GaSb (+3% (001) biaxial strain) was studied in RPBE+D3, where its calculated bandgap energy equals 0.00 eV. Measurements on unstrained GaSb (F-43m) find a band gap of 0.73 eV (298 K). Within r²SCAN, ferroelectric orthorhombic ZrO₂ (uniaxial strain ∥ [100]: +2.4%) is found to have a V/N of 11.6 Å3/atom. Experiment gives unstrained ZrO2 (Pca21) a volume of 11.28 Å³/atom (diffraction). Within PBE, MoB₂ [P6₃/mmc] is found to have a crystal density of 7.091 g/cc, a mean nearest-neighbour distance of 1.938 angstrom, an a of 3.018 angstrom, a c-axis length of 13.96 angstrom and a mean Mo-site bond distance (CN = 10) of 2.343 angstrom. In the lab, MoB2 (phase not stated) shows a density of 7.78 g/cm³ (X-ray density). Within WC, Cu3Au-type VPt₃ (remark: doubtful) is found to have a ⟨v_F⟩ of 2.550 10⁵ m/s. IrPtO4 [Pmmm] (-1.5% biaxial strain in the (001) plane) was studied in MACE-MPA-0 (machine-learned potential), where its V/N equals 11.0 Å3/atom. VSeTe [P3̄m1] (at the lattice parameters of MoSeTe) was studied in rev-vdW-DF2, where its DOS at E_F equals 0.216 states/eV per atom, its near-E_F spin polarization equals -47.91 % and its maximum local spin moment equals 0.838 μ_B. Ti₆Ni₁₆Ge₇ [Fm3̄m] was studied in AM05, where its near-Fermi-level density of states (DOS, window half-width ≈ 0.4 eV) equals 0.715 states/eV per atom. Within PBEsol, CuIn₂Sn₂ [C2/c] (ε_biax = +1% in the (100) plane, all other strains zero) is found to have a near-Fermi-level density of states (DOS, window half-width ≈ 0.2 eV) of 0.418 states/eV per atom and an average in-plane normal stress (+ tensile, − compressive) of 1.246 GPa. CaZrO₃ [I4/mcm] was studied in PBE, where its electron effective mass m* equals 0.86 mₑ. Within rev-vdW-DF2, NbWTe₄ [P6̄m2] (uniaxial strain ∥ [11̄00]: +2.4%) is found to have a calculated bandgap energy of 0.00 eV. Pb₂TiCrO₆ [P4/mmm] was studied in LDA, where its crystal density equals 8.972 g/cc, its mean nearest-neighbour distance equals 2.060 angstrom, its a equals 3.835 angstrom, its c-axis length equals 7.681 angstrom and its mean Cr-site bond distance (CN = 6) equals 1.904 angstrom. Within PET-OMAD-S (machine-learned potential), AuScSe₂ [P3m1] (-1.2% (112̄0) biaxial strain) is found to have a strain energy E_s of 0.720 meV atom⁻¹ and an average in-plane normal stress (+ tensile, − compressive) of -0.385 GPa. InGa4AlN6 [Cm] (-2% biaxial strain in the (010) plane) was studied in PBEsol, where its V/N equals 11.5 Å3/atom. Y2ReO5 [P4/n] was studied in PBEsol, where its harmonic average of the effective mass of holes over crystal directions equals 1.718 mₑ. Within PBE, FeCl₃ [Pm3̄m] is found to have a maximum local spin moment of 3.599 μ_B. When FeCl3 (R-3) is measured, the ordered moment is 4.3 μB (for Fe, 4.2 K, neutron diffraction). CuInW2O8 [C2/c] (+0.5% biaxial strain in the (001) plane) was studied in AM05, where its strain energy E_s equals 0.347 meV atom⁻¹ and its average in-plane normal stress (+ tensile, − compressive) equals 0.889 GPa. HfZr3Mo2N6 [P-3m1] was studied in PBEsol, where its heat of formation equals -1.20 eV/atom. Within WC, In₃SbP₂ [I4̄m2] (-0.5% (110) biaxial strain) is found to have a V/N of 28.6 Å3/atom. NbW₃Si₈ [Cmmm] was studied in PBE, where its calculated bandgap energy equals 0.00 eV. Within PBEsol, Cs6OCl4 [R-3c] (on the lattice of Cs6OBr4) is found to have an electron effective mass m* of 0.41 mₑ. AgZnF₃ [Pnma] (at the lattice parameters of NaZnF₃) was studied in PBE0@PBE, where its calculated bandgap energy equals 4.28 eV. Within PET-OMat-S (machine-learned potential), InN [F-43m] (+1% uniaxial strain along [111]) is found to have a V/N of 16.2 Å3/atom. Measurements on unstrained InN (P63mc) find a volume of 15.39 Å³/atom (diffraction). Within MACE-MPA-0+D3(BJ) (machine-learned potential), TlGaSSe [P3m1] is found to have a C44 of 9.00 GPa. BaHF [F4̄3m] was studied in PW91, where its calculated bandgap energy equals 3.81 eV. SrZnO₂ [P4/mmm] was studied in r²SCAN, where its electron effective mass m* equals 0.12 mₑ. PtNi3GeSi3 [Pm] (+0.5% biaxial strain in the (001) plane) was studied in PBEsol, where its a equals 5.260 angstrom, its b lattice parameter equals 3.469 angstrom, its c-axis length equals 5.700 angstrom, its crystal density equals 8.430 g/cc, its mean nearest-neighbour distance equals 2.308 angstrom and its min. Pt–1NN distance equals 2.371 angstrom. Within optB88-vdW, GeSiCSn [P3m1] is found to have a near-Fermi-level density of states (DOS, window half-width ≈ 0.2 eV) of 0.043 states/eV per atom. Ga₂CO [P3m1] was studied in HSE06, where its calculated bandgap energy equals 0.00 eV. W2Mo3 [Fmmm] was studied in PBEsol, where its lowest q = 0 optical phonon frequency ν_opt (minus sign if imaginary) equals 87.30 cm^-1. Cu₂ScGaO₄ [P3̄m1] was studied in PBE (remark: doubtful), where its harmonic average of the effective mass of holes over crystal directions equals 1.143 mₑ. Zn₇HgSe₆Te₂ [Amm2] (at the lattice parameters of Cd₇HgSe₆Te₂) was studied in PBEsol, where its mean nearest-neighbour distance equals 2.630 angstrom and its mean Zn-site bond distance (CN = 4) equals 2.664 angstrom. A nanosheet of TaInPCl (biaxially strained in plane by +3%) was studied in PBE, where its strain energy E_s equals 17.10 meV atom⁻¹ and its mean in-plane stress (σ_xx + σ_yy)/2 (negative in compression) equals 3.627 N/m.